Simulation summary

When a neutral Si vacancy (site 4 of 13) in Si13C3 (Pm) (32-atom cell, Si-rich) is calculated with GGA-PBE, the defect formation enthalpy ΔH_f is 1.2 eV.
In the lab, SiO2 (P3221) shows a volume of 12.55 Å³/atom (diffraction). When SiO2 (R32) is calculated with MACE-MPA-0 (machine-learned potential), the V/N is 16 Å³/atom.
We ran PBE0@PBE on the (11-20) surface plane of CaPbTe2 (R-3m) (9.0 Å thin film) and found that its calculated band gap E_g is 2.7 eV.
We ran PET-OMat-S+D3(BJ) (machine-learned potential) on In6Se5S (Cm) and found that its V/N is 29 Å³/atom.
We ran GGA-PBE on the (11-20) surface plane of WC-type MoP (8.0 Å thin film) and found that its D(E) averaged from about 0.2 eV below to about 0.2 eV above E_F is 0.928 states/eV per atom.
We ran GGA-PBEsol on a substitutional barium impurity at the thorium site in ThOs2B2 (#70) (1 in 6) and found that its energy of substitution is 2.0 eV.
We ran GGA-PBEsol on W3Ge2Si4 (C2/m) and found that its formation energy per atom is -0.3 eV/atom.
We ran GGA-PBEsol on SnGe2 (Cm) and found that its formation energy per atom is 0.0 eV/atom.
We ran DFT-LDA on LuBiAl2O6 (R3) (remark: doubtful: it includes the strain energy of another functional's geometry) and found that its ΔH_mix relative to BiAlO3 (R3c) and LuAlO3 (R3c) is 19.92 meV/atom.
We ran GGA-PBE on niobium at the tantalum position (Nb_Ta) (site 1 of 2) in HfTa2ZrSi4 (Pmm2) (+2% biaxial strain in the (001) plane ({10-10} of the parent hexagonal lattice), 25% Nb doping) and found that its a is 3.107 Å, its b-axis length is 8.723 Å, its length of lattice vector c is 5.109 Å, its average distance from the impurity site to the 12 nearest atoms is 2.882 Å and its relative change in volume per atom is -0.172 %.
Experimentally, MgO (Fm-3m) has an ionisation energy of 9.1 eV (UPS). We ran HSE06@PBE on the (1 1 0) surface plane of rock-salt MgO (4.5 Å thin film) and found that its IP is 5.7 eV.
Measurements on Sc2O3 (cubic, Ia-3) find a formation enthalpy of -1909 kJ/mol. When A-type Sc2O3 is calculated with GGA-PBE (remark: doubtful: it includes the strain energy of another functional's geometry), the formation energy per atom is -3.4 eV/atom.
Measurements on SnS2 (P-3m1) find an ionisation energy of 6.44 eV (single crystal, 300 K, slight surface contamination, possible band bending, XPS). When an atomically thin sheet of 1T-SnS2 (number of layers: 3) is calculated with PBE+D3(BJ), the IP is 6.7 eV.
When the (100) surface of Pt2GeSi (Pmn21) (7.3 Å film) is calculated with DFT-LDA, the E_vac − E_F is 5.1 eV.
We ran GGA-PBEsol on PbSnTe2 (R-3m) and found that its V/N is 32 Å³/atom.
When the (0 1 0) surface plane of Th2SiGe (Pmc21) (11.7 Å thin film) is calculated with r²SCAN, the E_vac − E_F is 3.3 eV.